DFT results

BaPbZr2O6 (Pmm2), -2% biaxial strain in the (001) plane
functional: DFT-PBEsol
volume per atom: 14.3 Å3/atom

AlBNP (P-6m2)
functional: DFT (LDA)
volume per atom: 15.1 Å3/atom

CuIn2 (Cmmm)
functional: DFT-PBEsol
volume per atom: 19.7 Å3/atom

AlGa$_2$BN$_4$ (Cm), pressurized to 5 GPa
functional: PET-OMAD-S (machine-learned potential)
volume per atom: 9.5 Å3/atom

Tm$_4$Fe$_3$Sb$_8$ (I222)
functional: DFT-PBE
volume per atom: 23.4 Å3/atom

lead zirconate (Pnma)
functional: DFT-PBE
volume per atom: 14.4 Å3/atom
experimental value: PbZrO3 (Pbam): volume = 14.25 Å³/atom (300 K, diffraction)

SnGe$_3$Se$_4$ (Cc)
functional: rev-vdW-DF2
volume per atom: 24.5 Å3/atom

BAlN$_2$ (P-4m2)
functional: DFT (LDA)
volume per atom: 7.9 Å3/atom

Co$_6$Zn$_2$CSe (P4/mmm)
functional: DFT-PBEsol
volume per atom: 12.6 Å3/atom

Pb$_3$ZrTi$_2$O$_9$ (Pmm2), biaxial ε$_∥$ = +2%, (001) plane
functional: DFT-r2SCAN
volume per atom: 13.7 Å3/atom

Si$_3$Sb$_4$ (P6$_3$)
functional: SevenNet-0 (machine-learned potential)
volume per atom: 32.6 Å3/atom

Mo$_6$PtAl (Pm-3), uniaxial strain ∥ [001]: -1%
functional: SevenNet-0 (machine-learned potential)
volume per atom: 15.6 Å3/atom

Cd$_2$Zr$_2$P$_3$Cl$_3$ (C2/m)
functional: PBE+D3(BJ)
volume per atom: 22.4 Å3/atom

Au2ZnSnSe4 (I-42m)
functional: DFT-PBEsol
volume per atom: 25.5 Å3/atom

cesium lead iodide (I4/mcm)
functional: AM05
volume per atom: 48.9 Å3/atom
experimental value: CsPbI3 (Pnma): volume = 44.39 Å³/atom (293 K, diffraction)

Pb$_2$SnTiO$_6$ (Pmm2)
functional: DFT-PBEsol
volume per atom: 13.1 Å3/atom

Cd4SSeTe2 (C2/m)
functional: DFT-PBE
volume per atom: 25.8 Å3/atom

CaAl$_2$SnO$_6$ (R32), pressurized to 10 GPa
functional: DFT-r2SCAN
volume per atom: 9.5 Å3/atom

PbZnSeTe (R3m)
functional: PBE+D3(BJ)
volume per atom: 34.0 Å3/atom

CuScNF (P3m1)
functional: DFT-PBEsol
volume per atom: 14.5 Å3/atom

Mn$_6$AgZnN$_2$ (P4/mmm), uniaxial strain ∥ [100]: +0.8%
functional: MACE-MPA-0 (machine-learned potential)
volume per atom: 11.8 Å3/atom

β-Ti$_3$Au, biaxial ε$_∥$ = +0.8%, (001) plane
functional: EAM (force field)
volume per atom: 18.6 Å3/atom
experimental value: unstrained Ti3Au (Pm-3n): volume = 16.54 Å³/atom (diffraction)

ζ-MnZn$_{13}$
functional: DFT-PBEsol
volume per atom: 14.0 Å3/atom

zirconium silicate (Pmc2$_1$)
functional: DFT-PBE
volume per atom: 11.1 Å3/atom
experimental value: ZrSiO4 (I41/amd): volume = 10.94 Å³/atom (diffraction)